DFT results

- Ga2Gd (space group No. 191): r2SCAN volume 21.3 Å³ per atom [measured: volume = 21.30 Å³/atom (diffraction)]
- Ag3AsSe4 (space group I-42m), neutral Ag vacancy, Ag-rich: r2SCAN defect formation energy 0.62 eV
- Y2WC2 (space group C2/c): r2SCAN (remark: with spin-orbit coupling) energy above competing phases 43 meV/atom
- TiHf2O6(1 0 0) (space group No. 61): r2SCAN ionization potential 7.36 eV
- Fe2SiB2 (space group No. 127): r2SCAN volume 8.5 Å³ per atom
- NiN2O6 (space group No. 14): r2SCAN+U shear modulus 27 GPa, Young's modulus 66 GPa
- NiBa2Ge2(3 1 0) (space group No. 65), spin-unpolarized: r2SCAN surface energy 0.66 J/m²
- AlPd3CaSi (space group No. 187): r2SCAN net moment 0.00 μB per atom
- Sm2TiO5 (space group Pnma): HSE06 (remark: 4f levels left out) calculated band gap 5.19 eV [measured: Sm2TiO5 (Pnma): optical gap = 4.7 eV (film, 298 K, oxidised Sm/TiO2 bilayer on quartz, Tauc plot)]
- Ni2CoSc2Si (space group No. 12): r2SCAN energy of formation -0.63 eV per atom
- TbGeSe3(0 1 0) (space group No. 14): r2SCAN+D4 surface energy 0.47 J/m²
- Ca2Pb3V3O12F (space group P63/m), no spin: r2SCAN shear modulus 28.1 GPa, Young's modulus 73.9 GPa